First-principles data

According to HSE06, orthorhombic BaMg2PtAg in Fmm2 has a calculated bandgap of 0.00 eV. At the HISS+SOC level, Sr8N4O in F-43m shows a calculated bandgap of 0.98 eV. At the HISS+SOC level, orthorhombic Rh2B(010) surface in Pnma (d_slab = 5.7 Å) shows a calculated bandgap of 0.00 eV. At the HSE12s level, cementite-type Cr3C shows a calculated bandgap of 0.00 eV. At the HSE06 level, tetragonal Zr2RuGe2(100) surface in P4/mbm (d_slab = 12.9 Å) shows a calculated bandgap of 0.00 eV. At the HSE06 level, rhombohedral W3Te4 in R-3 shows a calculated bandgap of 0.00 eV. According to HSE06, trigonal Ti3TaAl2C2(11-20) surface in P3m1 (d_slab = 4.6 Å) has a calculated bandgap of 0.00 eV. At the PBEsol+D3(BJ) level, monoclinic InGa3Se3S in Pm shows a calculated bandgap of 0.77 eV. According to HSE06, MnP-type PdSi(110) surface (d_slab = 5.8 Å) has a calculated bandgap of 0.00 eV. As measured, bulk PdSi (B31, Pnma) has a band gap of 0 eV (a metal, no gap). At the HSE06 level, trigonal FeCo3Pd2(11-20) surface in P-3m1 (d_slab = 7.8 Å) shows a calculated bandgap of 0.00 eV. At the GGA-PBEsol level, tetragonal Tl2CdGeSe4 in I-42m shows a calculated bandgap of 0.42 eV. In experiments on it, the band gap is 1.52 eV (polycrystal, 300 K, optical absorption). According to HSE03, hexagonal C40 TiSi2(0001) surface (d_slab = 4.4 Å) has a calculated bandgap of 0.00 eV. When bulk TiSi2 (Fddd) is measured, the band gap is 0 eV (a metal, no gap).